First-principles data

Q: What does PBE give for the (10-11) facet of hcp Cd in P63/mmc (11.9 Å film) (remark: doubtful: the cells may differ in a second way, such as a distortion that only some of them made, so their differences needn't come from the stated change)?
A: The electron work function is 3.89 eV.
When Cd (P63/mmc) is measured, the work function is 4.099 eV (298 K, photoelectric).

Task: estimate the r2SCAN result for the (110) surface of L10 PdNi in P4/mmm (9.4 Å film).
Answer: electron work function 4.89 eV

Task: estimate the PBE result for the (110) facet of CsCl-type NiMn (6.2 Å film).
Answer: electron work function 4.55 eV

Task: estimate the PBEsol result for the (11-20) facet of trigonal Li2AlGa2As in P3m1 (8.5 Å film).
Answer: electron work function 3.89 eV

Task: estimate the PBEsol result for the (0001) surface of dhcp Co in P63/mmc (6.0 Å film).
Answer: electron work function 5.17 eV
In the lab, Co (hcp, P63/mmc) shows a work function of 5.1 eV ((0001) face, 300 K, photoemission).

Task: estimate the PBEsol result for the (001) facet of orthorhombic HfTi2V2N5 in Immm (15.0 Å film).
Answer: electron work function 3.03 eV

Q: What does PBE give for the (001) facet of orthorhombic ReP3 in Pnma (7.8 Å film)?
A: The electron work function is 4.77 eV.

Task: estimate the PBE result for the (001) facet of fcc Tc (3.9 Å film).
Answer: electron work function 4.22 eV
In the lab, Tc (P63/mmc) shows a work function of 4.88 eV (polycrystal).

Q: What does PBE give for the (010) facet of orthorhombic ordered NbAs0.5P0.5 in Imm2 (6.8 Å film)?
A: The electron work function is 4.60 eV.

Task: estimate the LDA result for the (010) facet of orthorhombic ZrNiSi2 in Pmn21 (17.2 Å film).
Answer: electron work function 3.14 eV

Task: estimate the PBE result for a two-dimensional (2D) nanosheet of VSnSe3S.
Answer: electron work function 5.38 eV

Q: What does PBEsol give for the (11-20) surface of NbAl in P-6m2 (8.8 Å film)?
A: The electron work function is 3.82 eV.